{"compound": "ordered RuGe0.75Si0.25", "space_group": "R3", "system": "Co-for-Ru substitution (next to 6 Ge, 6 Ru and 1 Si), substituted fraction x = 1/16", "method": "r2SCAN0", "remark": "doubtful", "calculated max. energy gap near EF [eV]": 0.572, "calculated E_gap (HOMO-LUMO) [eV]": 0.000}
{"compound": "CuHFCl", "space_group": "R3m", "system": "Co-for-Cu substitution, ε_biaxial = -1%, strain plane (0001) in the ordered-cell basis, doping level 1/8", "method": "r2SCAN+rVV10", "calculated max. energy gap near EF [eV]": 0.757, "calculated E_gap (HOMO-LUMO) [eV]": 0.286}
{"compound": "Ge2N2O", "space_group": "Cm", "system": "neutral Ge vacancy, 30-atom host supercell", "method": "revPBE+D3(BJ)", "calculated max. energy gap near EF [eV]": 1.637, "calculated E_gap (HOMO-LUMO) [eV]": 0.659}
{"compound": "B6P", "space_group": "R-3m", "system": "Pb-for-P substitution, substituted fraction x = 1/4", "method": "DFT-PBE", "calculated max. energy gap near EF [eV]": 1.528, "calculated E_gap (HOMO-LUMO) [eV]": 0.000, "measured": "undoped B6P (R-3m): band gap 3.3 eV (300 K, indirect)"}
{"compound": "ordered Sr0.5Ca0.5F2", "space_group": "P4/mmm", "method": "DFT-PBE", "calculated max. energy gap near EF [eV]": 6.788, "calculated E_gap (HOMO-LUMO) [eV]": 6.788}
{"compound": "Ge2Sc2Te5", "space_group": "P-3m1", "system": "Sn substituting for Sc, 1 in 8", "method": "SCAN", "calculated max. energy gap near EF [eV]": 0.768, "calculated E_gap (HOMO-LUMO) [eV]": 0.000}
{"compound": "cubic In2Ge2O7", "method": "HSE06@PBE", "calculated max. energy gap near EF [eV]": 3.278, "calculated E_gap (HOMO-LUMO) [eV]": 3.278, "measured": "In2Ge2O7 (C2/m): band gap 4.43 eV"}
{"compound": "Hf5SiN8", "space_group": "F-43m", "system": "Al-for-Hf substitution (6-fold site), with 10% aluminum", "method": "WC", "remark": "doubtful: the moment doesn't fit the electron count, so bands are partly filled on this k-mesh", "calculated max. energy gap near EF [eV]": 1.264, "calculated E_gap (HOMO-LUMO) [eV]": 0.000}
{"compound": "BaPbZr2O6", "space_group": "Amm2", "system": "neutral interstitial Ba, 30-atom host supercell", "method": "HSE06@PBE", "calculated max. energy gap near EF [eV]": 1.998, "calculated E_gap (HOMO-LUMO) [eV]": 1.238}
{"compound": "Ba2Sr2MoRuO8", "space_group": "Amm2", "method": "DFT-r2SCAN", "calculated max. energy gap near EF [eV]": 0.295, "calculated E_gap (HOMO-LUMO) [eV]": 0.295}
{"compound": "Y2GeSiO7", "space_group": "Cm", "system": "N-for-O substitution (site 5 of 5), substituted fraction x = 1/21", "method": "HSE06@PBE", "remark": "doubtful", "calculated max. energy gap near EF [eV]": 3.001}
{"compound": "polar orthorhombic ZrO2", "system": "F-for-O substitution (3-fold site), with 12.5% fluorine", "method": "DFT-PBE", "remark": "doubtful: the run may have ended in a false, metastable or unconverged electronic or spin state", "calculated max. energy gap near EF [eV]": 3.320, "calculated E_gap (HOMO-LUMO) [eV]": 0.000, "measured": "undoped ZrO2 (P21/c): band gap 5.5 eV"}